DFT results

HSE03 run on RbNbS2 in P-6m2, constrained to the KNbS2 lattice finished: calculated direct band gap = 1.420 eV
r2SCAN0 run on zinc monoxide in F-43m, -1.6% biaxial strain parallel to (110) finished: calculated band gap = 3.38 eV; vs observed: unstrained ZnO (zinc blende, F-43m): band gap 3.27 eV
PBEsol+DMFT run on LiNbSe3 in R3c finished: maximum PM-phase persistent d-shell moment = 0.000 μ_B, largest instantaneous d-shell magnetic moment = 1.674 μ_B
hybrid DFT (HSE06) run on ordered ZnSn0.5Si0.5As2 in I-42m finished: calculated band gap = 0.74 eV
mBEEF run on ordered Ba0.5Ca0.5CdAg in P-3m1 finished: average volume per atom = 28.8 Å³ per atom
r2SCAN+rVV10 run on ordered Ta0.5Nb0.5Pt2Al3 in I4/mmm finished: density of states N(E) averaged over approximately E_F ± 0.4 eV = 0.322 states/eV per atom
MS2 run on AlB2-type hafnium diboride finished: calculated band gap = 0.00 eV; vs observed: band gap 0 eV (a metal, no gap)
PET-OMAD-S (machine-learned potential) run on SrMgAu2Ga2 in P-3m1 finished: average volume per atom = 20.9 Å³ per atom
DFT (PBEsol) run on Na3Ag2AuF6 in C2/m, +0.8% biaxial strain parallel to (001) finished: ε(0) = 5.8
r2SCAN+D4 run on Ba2OBrI in C2/m finished: electron effective mass = 0.86 m₀
AM05 run on Lu2OSeF2 in R-3m finished: calculated direct band gap = 2.756 eV
MS-PBEl run on t-zirconium(IV) oxide finished: average volume per atom = 11.5 Å³ per atom; vs observed: volume 11.13 Å³/atom (diffraction)